Calculated properties

Formula, Symmetry, Case, Theory, Remark, Result, measured
rhombohedral Ga7As6Sb, R3m, -, DFT (PBE), doubtful: it includes the strain energy of another functional's geometry, E_f -0.3 eV/atom, -
orthorhombic LiZnF3, Cmcm, -, DFT (PBE), -, computed minimum direct band gap 4.463 eV, -
hexagonal Sn2SeTe, P-6m2, -, DFT (PBEsol), -, electronic DOS in a window of about ±0.2 eV centered on the Fermi energy 0.196 states/eV per atom; avg. Fermi velocity v_F 6.497 10⁵ m/s, -
rhombohedral TaCr4C5, R-3m, moments aligned ferromagnetically, BLYP, doubtful: it includes the strain energy of another functional's geometry, E_f 0.0 eV/atom, -
tetragonal Pb2HfSnO6, P4/mmm, -, CHGNet 0.3.0 (machine-learned potential), -, V/N 14 Å³/atom, -
Cu, Fm-3m, at 1.5 GPa, ADP (force field), -, V/N 12 Å³/atom, "Cu (Fm-3m) at ambient pressure: volume = 11.49 Å³/atom (180 K, diffraction)"
Cs3Cl2Br, P-3m1, -, DFT (r2SCAN), -, computed minimum direct band gap 5.347 eV, -
rhombohedral HfVGe2, R-3m, -, LDA (VWN), -, magnetic moment 0.0 μB per atom, -
orthorhombic FeNi3B2, Fmm2, "under uniaxial strain of +3% in the [010] direction, other dimensions fixed", DFT-LDA, not the ground state, computed bandgap energy 0.0 eV, -
hexagonal WO3, P6/mmm, at 6 GPa, MACE-MPA-0 (machine-learned potential), -, V/N 15 Å³/atom, WO3 (P6/mmm) at ambient pressure: volume = 14.99 Å³/atom (diffraction)
trigonal Ga2PAs, P3m1, -, GW (G0W0 from LDA), -, computed minimum direct band gap 1.263 eV, "GaP0.5As0.5 (alloy, F-43m): smallest direct gap = 2.04 eV (polycrystal, 1e+17 carriers per cm³, 300 K, electroreflectance)"
tetragonal SiGe2N4, I-42d, "-1.5% biaxial strain in (001), no Poisson relaxation", DFT (PBEsol), -, total (electronic + ionic) dielectric constant 11, -